Crystal, Space group, Case, measured, Method, Volume [Å³/atom]
GaIn6Bi17O36, "P1, no. 1", no spin, -, r2SCANh, 16.2
sulvanite-type VCu3Se4, -, -, -, HSE06 hybrid DFT, 22.7
Ru6Ta5Li, "Immm, no. 71", -, -, r2SCAN meta-GGA, 15.2
BiInO3, Pna21, -, volume 13.99 Å³/atom (diffraction), r2SCAN meta-GGA, 14.2